Task: estimate the DFT-r2SCAN result for davemaoite (CaSiO<sub>3</sub>) (Pm-3m) (+2% [001] uniaxial strain).
Answer: minimum optical phonon frequency ω<sub>min</sub> at the Γ point (imaginary modes negative) 213.7 cm^-1, mean electronic dielectric constant ε<sub>∞</sub> 3.553, mean long-wavelength refractive index 1.885 and optical anisotropy Δn (n<sub>e</sub> − n<sub>o</sub>) 0.009
In the lab, unstrained CaSiO3 (wollastonite, P-1) shows a size of the birefringence of 0.0135 (single crystal, average value for the natural mineral). In the lab, unstrained CaSiO3 (β, wollastonite, P-1) shows a refractive index of 1.61.

Q: What does TM give for the cesium silver lead fluoride Cs<sub>2</sub>AgPbF<sub>6</sub> (Fm-3m)?
A: The formation energy per atom is -2.29 eV/atom.

Task: estimate the RPA@r2SCAN result for TeSe<sub>2</sub> (Cmmm).
Answer: ΔE relative to C2 151.8 meV atom⁻¹

Q: What does DFT (LDA) give for hexagonal InFeO<sub>3</sub> (P6<sub>3</sub>/mmc) (under an applied pressure of 12 GPa) (remark: not the ground state)?
A: The magnetic moment is 0.53 μB per atom.

Task: estimate the DFT-r2SCAN result for ordered In<sub>0.6</sub>Ga<sub>0.4</sub>As (R3m) (+3% equibiaxial strain in (0001)) (remark: without LO-TO splitting).
Answer: highest Γ-point phonon frequency 256 cm^-1
As measured, unstrained In0.6Ga0.4As (alloy, F-43m) has a highest zone-centre phonon of 255 cm⁻¹ (far-infrared reflectivity).

Q: What does DFT-r2SCAN give for intermetallic V<sub>4</sub>Ni (C2/m) ((001) plane strained biaxially by +3%, remaining dimensions unchanged) (remark: without LO-TO splitting)?
A: The highest Γ-point phonon frequency is 274 cm^-1.

Task: estimate the r2SCAN+rVV10 result for the barium strontium gold antimonide BaSrAuSb (F-43m).
Answer: formation energy per atom -1.08 eV/atom

Q: What does AM05 give for beta1-Cu<sub>3</sub>Al (+1.5% [111] uniaxial strain)?
A: The DOS within ~0.2 eV of E<sub>F</sub> is 0.266 states/eV per atom, the average Fermi velocity is 11.74 10⁵ m/s, the elastic strain energy is 2.120 meV atom⁻¹ and the tension-positive uniaxial stress is 4.033 GPa.

Task: estimate the optB88-vdW result for intermetallic LaPdAg<sub>2</sub> (R3m) (in the unit cell of LaPdCu<sub>2</sub>).
Answer: DOS within ~0.2 eV of E<sub>F</sub> 0.437 states/eV per atom and average Fermi velocity 5.329 10⁵ m/s

Q: What does DFT-r2SCAN give for Ba<sub>2</sub>H<sub>3</sub>Cl (P-3m1)?
A: The electron effective mass is 0.56 m₀.

Q: What does GAM give for SrY2O4 (Fd-3m)?
A: The B<sub>0</sub> is 104 GPa.

Task: estimate the DFT-r2SCAN result for CaPb2Br5Cl (Cm).
Answer: formation energy per atom -1.64 eV/atom